mBJ run on HfZr3O8 in P-4m2, +3.6% shear strain between [110] and [001] finished: calculated Eg = 5.2 eV
DFT-PBEsol run on Ba4GeSeTe4 in R3m finished: calculated Eg = 0.7 eV
DFT-HSE06 run on Sb2SeTe2, nanosheet finished: calculated Eg = 1.2 eV
DFT-HSE06 run on Ga2PN in P-4m2, P-4m2 order finished: calculated Eg = 0.3 eV
PBE0@PBE run on GaAl3P4 in Cc finished: calculated Eg = 2.9 eV
HSE06+D3(BJ) run on Li4NaF5 in I4/mmm finished: calculated Eg = 10.2 eV
DFT-PBE run on Hf2Pt3Se10 in P-3m1 finished: calculated Eg = 0.0 eV
B3LYP run on Cu2GaAlO4 in P-3m1 finished: calculated Eg = 3.3 eV [measured: CuAl0.5Ga0.5O2 (alloy, R-3m): band gap = 2.84 eV (optical absorption)]